Calculated properties

compound, symmetry, system, functional, remark, result, expt.
Sn3SO6, P21/m, -, rev-vdW-DF2, -, enthalpy of formation -1.49 eV per atom, -
PtZrS4, P2/m, -, PBE+D3(BJ), -, lattice parameter a 5.625 Å; cell length b 3.609 Å; c-axis lattice parameter 5.825 Å; D_calc 5.829 g/cm³; mean distance to the closest neighbouring atom 2.449 Å; conventional-cell β 92.94 °, -
VHfO4, Pc, under biaxial strain of +1.5% in the (010) plane, PBE, -, magnetic moment per atom 0.17 μB/atom, -
HfMgK2O4, C2/m, -1% [001] uniaxial strain, PET-OMat-S (machine-learned potential), -, atomic volume 13.8 Å3/atom, -
SiGe7, P3m1, -, PBE0, -, calculated energy gap 1.43 eV, -
MnCs3Br5, I4/mcm, -, TPSS, -, highest spin magnetic moment among all atomic sites 4.290 Bohr magnetons, -
wurtzite GaN, -, at 6 GPa, LDA, -, atomic volume 10.9 Å3/atom, GaN (P63mc) at ambient pressure: volume 11.52 Å³/atom (diffraction)
B2 CsCl, -, -, PBEsol, without LO-TO splitting, highest optical phonon frequency at Γ 93 cm-1, "CsCl (Pm-3m): highest zone-centre phonon 101 cm⁻¹ (film, far-infrared transmission)"
half-Heusler SnPdZr, -, "(111) plane strained biaxially by +1.5%, remaining dimensions unchanged", PBEsol, -, energy relative to the unstrained structure 8.598 meV/atom; avg. in-plane stress (+ = tension) 4.328 GPa, -
cubic SrTiO3, Pm-3m, +1% biaxial strain in the (111) plane, PBE, -, lattice parameter a 3.960 Å; D_calc 4.908 g/cm³; mean distance to the closest neighbouring atom 2.141 Å; shortest bond length from Ti to its first coordination sphere 1.980 Å; largest Ti–ligand distance in the first coordination shell 1.980 Å; perpendicular strain ε⊥ along the (111) normal -0.594 %, "unstrained SrTiO3 (cubic, Pm-3m): a = 3.9 Å; unstrained SrTiO3 (isometric, Pm-3m): density 5.13 g/cm³ (single crystal)"
Ga2AlNP2, P3m1, -, MACE-MPA-0 (machine-learned potential), -, Hill-averaged shear modulus GH 40.20 GPa; Young's modulus (Voigt–Reuss–Hill average) 104.9 GPa; single-crystal elastic constant C11 152.4 GPa; single-crystal elastic constant C12 65.44 GPa; single-crystal elastic constant C13 51.51 GPa; single-crystal elastic constant C33 163.0 GPa, -
InSe, -, "nanosheet, in-plane strain: -0.5%, biaxial", HSE06, -, CBM depth below vacuum 4.16 eV, -